Calculated properties

Within r2SCAN meta-GGA, HgCd₅Se₄Te₂ in P3m1, No. 156 (+1.5% [112̄0] uniaxial strain) (remark: without LO-TO splitting) is found to have a highest-frequency Γ mode without LO–TO splitting of 191 cm^-1. Al₂CaS₄ in I422, No. 97 was studied in HSE06 hybrid DFT, where its computed VBM–CBM gap equals 4.69 eV. In experiments on Al2CaS4 (Fddd), the optical gap is 4.83 eV (at 13 K, by optical absorption, on a single crystal). Hg2ZnSSe2 in P3m1 was studied in PET-MAD-S 1.6 (machine-learned potential), where its Hill-averaged shear modulus GH equals 17.27 GPa, its modulus of elasticity (Hill average) equals 46.70 GPa, its C11 equals 71.44 GPa, its C12 equals 41.11 GPa, its C13 equals 37.46 GPa and its C33 equals 104.5 GPa. Within DFT-LDA, LiO in C2/m, No. 12 (-2.4% [010] uniaxial strain) is found to have a volume per atom of 8.5 Å3/atom. As measured, unstrained LiO (P63/mmc) has a volume of 8.37 Å³/atom (diffraction). SnCl₂ in C2/m, No. 12 was studied in evGW@r²SCAN, where its computed minimum direct energy gap equals 4.075 eV. In experiments on SnCl2 (Pnma), the band gap is 3.9 eV. MnP-type PdSi in Pnma (-3.6% uniaxial strain along [001], other dimensions held) was studied in HSE06 hybrid DFT, where its lowest optical phonon frequency at Γ (imaginary shown as negative) equals 99.10 cm^-1. Within TASK, ordered Zn₀.₅Cd₀.₅S in P4̄m2, No. 115 is found to have a computed VBM–CBM gap of 2.96 eV. BeZn4S5 in R3m was studied in r2SCAN meta-GGA, where its harmonic mean of the directional hole effective masses equals 0.457 m0. Rb2YScSe4 in P2/m was studied in r2SCAN meta-GGA, where its static dielectric constant equals 12.9. Au₂Pt₂Mo in P3̄m1, No. 164 (+2% [11̄00] uniaxial strain) was studied in DFT (PBEsol), where its volume per atom equals 15.9 Å3/atom. ZnHg₂CdTeS₃ in Amm2, No. 38 was studied in Stillinger-Weber (force field), where its vt (polycrystal) equals 2.075 km/s and its θD from the mean sound velocity equals 234.0 K. Within r2SCAN meta-GGA, In₄Ca₂S₇O in R3m, No. 160 is found to have a volume per atom of 23.0 Å3/atom. GaNa₂LuS₄ in I4̄, No. 82 (in the LuAg₂GaS₄ lattice) was studied in DD-RSH-CAM, where its computed minimum direct energy gap equals 5.254 eV. Within DFT (PBEsol), Ca4AsSeSCl in I-4m2 (remark: doubtful) is found to have a static dielectric constant of 13.2. Co₂MoTa in Pmmm, No. 47 was studied in HSE06 hybrid DFT (remark: doubtful), where its mean carrier speed at the Fermi energy equals 4.654 10⁵ m/s. Within PET-OMAD-S (machine-learned potential), NbLaBa₂O₆ in I4/m, No. 87 (+0.8% [100] uniaxial strain) is found to have a volume per atom of 16.1 Å3/atom. Experiment gives unstrained NbLaBa2O6 (C2/m) a volume of 15.61 Å³/atom (300 K, diffraction). Within r2SCAN meta-GGA, ZnNi₂Au in I4̄m2, No. 119 is found to have a volume per atom of 12.8 Å3/atom. Within PET-MAD-S 1.6 (machine-learned potential), Au2AlBSe4 in I-4 is found to have a volume per atom of 21.4 Å3/atom. Within HSE06 hybrid DFT, Pd₂NiFeP₂ in P4̄m2, No. 115 is found to have a computed VBM–CBM gap of 0.00 eV. Within HSE06 hybrid DFT, Zr3SSeTe4 in P3m1 (-2% biaxial strain in the (0001) plane) is found to have a near-Fermi-level density of states (DOS, window half-width ≈ 0.2 eV) of 0.137 states/eV per atom. Within r2SCAN meta-GGA, Nb₂AlLuO₈ in Cm, No. 8 (remark: doubtful) is found to have a harmonic mean of the directional hole effective masses of 5.058 m0. Within HSE06 hybrid DFT, Ni₄MoNbSi₆ in Pm, No. 6 is found to have a computed VBM–CBM gap of 0.00 eV. Within PET-OMat-S (machine-learned potential), In₂B₃N₅ in I4̄m2, No. 119 (at 2 GPa) is found to have a lowest optical phonon frequency at Γ (imaginary shown as negative) of 38.69 cm^-1. ZnMgNa₂SbAs in Pmm2, No. 25 was studied in HSE06 hybrid DFT, where its highest zone-center phonon frequency of the computed cell equals 268.6 cm^-1. AlBN2 in Pmc21 (at 6 GPa) was studied in r2SCAN meta-GGA, where its volume per atom equals 7.9 Å3/atom. Al₄Ba₂Si₃Ge in P4̄m2, No. 115 was studied in PET-MAD-S 1.6 (machine-learned potential), where its volume per atom equals 21.9 Å3/atom. NaCl-type GaTe was studied in r2SCAN meta-GGA, where its volume per atom equals 25.2 Å3/atom. As measured, GaTe (C2/m) has a volume of 29.94 Å³/atom (diffraction). SnIn₂MgO₆ in R3, No. 146 (+1% strain along [11̄00], no Poisson relaxation) was studied in r2SCAN meta-GGA, where its strain-induced change in total energy equals 1.086 meV per atom and its uniaxial stress (tension positive) equals 2.886 GPa. Within HSEsol, Zn₆Pt₃CuMg₂ in Imm2, No. 44 is found to have a computed VBM–CBM gap of 0.00 eV. Within TASK, ZnCdNa₂P₂ in P6̄m2, No. 187 is found to have an electron effective mass of 0.16 m0. CdSr₂AsSb in Cmc2₁, No. 36 (under biaxial strain of +0.5% in the (010) plane) was studied in HSE06 hybrid DFT (remark: without LO-TO splitting), where its highest-frequency Γ mode without LO–TO splitting equals 164 cm^-1. Within evGW0@r²SCAN, PbHg3TeSe3 in Cm is found to have a computed VBM–CBM gap of 1.52 eV.